Calculated properties

LDA gives trigonal RbK3Na2Sb2 (P3m1) a V/N of 35.4 Å³/atom.

HSE06 gives MgZn2Hg2Te5 (Imm2) a V/N of 32.4 Å³/atom.

LAK predicts that PdAgO$_{2}$ (Pmmm) (+2% (001) biaxial strain) has a V/N of 14.7 Å³/atom.

r2SCAN predicts that tetragonal MnN (ε_[110] = -3%, uniaxial) has a V/N of 9.1 Å³/atom.

OFR2 predicts that Ti$_{2}$Rh$_{4}$SiGe (Cmmm) has a V/N of 13.7 Å³/atom.

PBEsol predicts that Pb$_{4}$SnSTe$_{4}$ (R$\bar{3}$m) (+2% (10$\bar{1}$0) biaxial strain) has a V/N of 31.9 Å³/atom.

BLYP predicts that Heusler YCu2In (Fm-3m) has a V/N of 19.2 Å³/atom. When it is measured, the volume is 17.98 Å³/atom (diffraction).

BEEF-vdW gives WSi$_{2}$C$_{3}$ (Imm2) (ε_[001] = -0.75%, uniaxial) a V/N of 11.3 Å³/atom.